First-principles data

[r2SCANh] γ-Y2Si2O7 (P21/c): theoretical largest energy gap near the Fermi level = 6.512 eV, theoretical electronic gap between occupied and empty levels = 6.512 eV
[HSE06+D3(BJ)] monoclinic ordered MoReS3.5Se0.5 (Pm, #6), neutral native selenium interstitial, 24 atoms per supercell (remark: doubtful: the cells may differ in a second way, such as a distortion that only some of them made, so their differences needn't come from the stated change): N(E) within ~0.4 eV of E_F = 0.222 states/eV per atom
[PET-OMAD-S (machine-learned potential)] orthorhombic Rh3Zn2Al (Cmmm, #65), (010) surface, slab thickness = 6.3 Å: surface energy γ = 2.10 J/m²
[hybrid DFT (HSE06)] tetragonal TiTa2NbC4 (P4/mmm, #123), (110) surface, slab thickness = 11.0 Å: vacuum work function = 3.57 eV
[DFT-PBEsol] PdAu3In3Sn3 (P3m1), (11-20) surface, 8.9 Å film: surface energy γ = 0.80 J/m²
[DFT (LDA)] ScInTe3 (Cmc21), sheet, 2 layers: electron effective mass = 0.29 m_e
[DFT (r2SCAN)] Na2LiIrCl6 (R3), Cd substituting for Na (site 1 of 2), 1 in 8: total magnetic moment per cell = 1 Bohr magnetons, maximum site-projected spin moment = 0.196 Bohr magnetons
[DFT (r2SCAN)] tetragonal Zr4NbC4 (I4/m, #87), zirconium-site titanium, 1 in every 16 substituted: energy of substitution = 0.30 eV
[SevenNet-0 (machine-learned potential)] orthorhombic ordered BiSbSe0.5Te2.5 (Imm2, #44): enthalpy of formation = -0.09 eV atom⁻¹
[MACE-MPA-0 (machine-learned potential)] CaH4SeO6 (C2/c), neutral H vacancy (site 1 of 2), 24-atom cell, from the pure elements: E_form = 3.27 eV
[optB86b-vdW] rhombohedral TiCoSi4 (R-3m, #166), (11-20) surface, slab thickness = 9.0 Å: N(E) within ~0.2 eV of E_F = 0.543 states/eV per atom
[DFT (r2SCAN)] trigonal RuNiCu8Al2 (P3m1, #156), neutral vacancy on the aluminum sublattice (next to 8 Cu), 36 atoms per supercell: mean radial displacement of the defect's first coordination shell (positive outward) = -0.212 angstrom, max. displacement of host atoms = 0.319 angstrom
[DFT (LDA)] tetragonal AgAlSiTe4 (I-4, #82), neutral tellurium on the silver site, 35 atoms per supercell: total magnetic moment per cell = 0.988 Bohr magnetons, maximum site-projected spin moment = 0.207 Bohr magnetons
[DFT (r2SCAN)] orthorhombic Ca2Ni2GaC (Immm, #71), neutral gallium on the calcium site, 24-atom cell, chemical potentials of the pure elements: E_form = 2.10 eV
[LAK] trigonal BaMgO2 (P3_121, #152): enthalpy of formation = -2.88 eV atom⁻¹
[r2SCAN+D3(BJ)] 4Hb-TaS2 (P63/mmc), sheet, 2 layers (remark: doubtful): vacuum work function = 6.08 eV; vs experiment: TaS2 (P-3m1): work function = 5.2 eV
[rev-vdW-DF2] monoclinic In3GaAl2N6 (C2, #5), (100) surface, slab thickness = 5.0 Å (remark: doubtful: it includes the strain energy of another functional's geometry): surface energy γ = 1.97 J/m²
[DFT (r2SCAN)] Sc6AgTe2 (P-62m), (10-10) surface, 20.2 Å film: N(E) within ~0.2 eV of E_F = 1.117 states/eV per atom
[r2SCAN+SOC] Sc3GeS2 (P-3m1), (11-20) surface, 5.6 Å film: N(E) within ~0.2 eV of E_F = 0.628 states/eV per atom
[hybrid DFT (HSE06)] orthorhombic Au2CuSn3 (Cmcm, #63) (remark: doubtful: it includes the strain energy of another functional's geometry): enthalpy of formation = -0.08 eV atom⁻¹
[HSEsol] orthorhombic Hf2RePt (Cmmm, #65): N(E) within ~0.4 eV of E_F = 0.368 states/eV per atom
[optB86b-vdW] orthorhombic Ru2InPb3 (Fmmm, #69): theoretical bandgap = 0.00 eV
[PBEsol+DMFT] monoclinic AgCrTiS4 (P2/m, #10): largest paramagnetic-state d-shell local moment at long times = 3.042 Bohr magnetons, largest instantaneous d-shell moment m_inst = 3.279 Bohr magnetons
[hybrid DFT (HSE06)] monoclinic K2MoO3S (C2/m, #12): theoretical largest energy gap near the Fermi level = 4.163 eV, theoretical electronic gap between occupied and empty levels = 4.163 eV